Simulation summary

HISS run on ScInY2N4 (space group C2/m, #12) finished: average volume per atom = 13.1 Å³/atom
WC run on Ba2GaSbO6 (space group Fm-3m, #225) (remark: without LO-TO splitting) finished: top zone-centre optical mode = 695 cm^-1
DFT (r2SCAN) run on K2BaSrSb2 (space group P-4m2, #115) finished: hole eff. mass (directional harmonic avg.) = 1.219 m₀
PBEsol+SOC run on NiWO4 (space group P2/c) (remark: not the ground state) finished: largest on-site spin moment = 1.541 μ_B, largest magnitude of the atomic orbital moment μ_L = 0.163 μ_B [observed: ordered moment = 2.25 μB (single crystal, for Ni, single-crystal neutron diffraction)]
DFT (r2SCAN) run on HfRh (space group P21/m) finished: calculated E_gap = 0.00 eV [observed: HfRh (phase not stated): band gap = 0 eV (a metal, no gap)]
DFT (r2SCAN) run on ZnSiN2 (space group R-3m, #166) finished: calculated smallest valence-to-conduction band gap at the same k-point = 3.453 eV
MACE-MPA-0 (machine-learned potential) run on NaLi4NBr2 (space group R-3m, #166) finished: lowest q = 0 optical phonon frequency ν_opt (minus sign if imaginary) = 67.13 cm^-1
DFT (PBEsol) run on Cd2MgSeTe2 (space group Imm2, #44) (remark: doubtful) finished: low-frequency dielectric constant = 10.4
SOGGA run on SrCaZn2Cl8 (space group I-4, #82) finished: enthalpy of formation = -1.78 eV/atom
DFT (r2SCAN) run on Sr4Ir2Pt2C3N (space group Fmmm) finished: average distance from C to its 2 nearest neighbors = 1.905 Å
DFT (PBEsol) run on BaPdTe (space group I41md, #109) finished: effective mass of electrons = 0.12 m₀
HISS+SOC run on Ru4Al3Sn (space group Pmmm, #47), in the Ru4Al3Ge lattice (remark: doubtful: the k-mesh, or the interpolation on it, may be too coarse) finished: near-Fermi-level density of states (DOS, window half-width ≈ 0.2 eV) = 0.354 states/eV per atom